Computed values

compound & space group & system & functional & remark & highest optical phonon frequency at Γ [cm⁻¹] & experiment \\
\hline
In2SnF4 & I4/mmm & - & vdW-DF-cx & without LO-TO splitting & 324 & - \\
TiW2C2 & Immm & - & SevenNet-l3i5 (machine-learned potential) & without LO-TO splitting & 622 & - \\
lanthanum aluminum germanide & P-6m2 & - & HISS & without LO-TO splitting & 368 & LaAlGe (body-centred tetragonal, I41md): highest zone-centre phonon 353 cm⁻¹ (single crystal, 300 K, polarised Raman) \\
barium copper aluminum silicide BaCuAlSi2 & I-4m2 & - & SG4 & without LO-TO splitting & 366 & - \\
ordered Zn0.25Cd0.75ZrBi & I4mm & - & DFT (PBEsol) & without LO-TO splitting & 218 & - \\
PtAgZn6 intermetallic & P-6m2 & - & DFT (PBEsol) & without LO-TO splitting & 210 & - \\
tin molybdenum sulfide SnMoS4 & Cm & - & rVV10 & without LO-TO splitting & 359 & - \\
potassium cadmium zirconium oxide K2CdZrO4 & I-4 & keeping the K2CdTiO4 lattice & r2SCAN meta-GGA & without LO-TO splitting & 733 & - \\
Rb2LiIrBr6 & P-3m1 & - & r2SCAN meta-GGA & without LO-TO splitting & 272 & - \\
SrIrNiP2 & I-4m2 & - & DFT (PBEsol) & without LO-TO splitting & 364 & - \\
LaCu2Ga intermetallic & R-3m & - & r2SCAN meta-GGA & without LO-TO splitting & 220 & - \\
Pb4MgS4Se & R-3m & - & DFT (PBEsol) & without LO-TO splitting & 270 & - \\
silicon & P21/m & - & DFT (PBEsol) & without LO-TO splitting & 540 & Si (diamond, Fd-3m): highest zone-centre phonon 520.2 cm⁻¹ (single crystal, 298 K, Raman scattering) \\
sodium lithium yttrium arsenide NaLi2YAs2 & P-3m1 & - & MACE-MPA-0 (machine-learned potential) & without LO-TO splitting & 401 & - \\
Nb2IrCo3 & R-3m & on the lattice of Zr2IrCo3 & DFT (PBEsol) & without LO-TO splitting & 303 & - \\
Ag4Al3 & Immm & +2% biaxial strain in the (001) plane & PET-MAD-S 1.6 (machine-learned potential) & without LO-TO splitting & 281 & - \\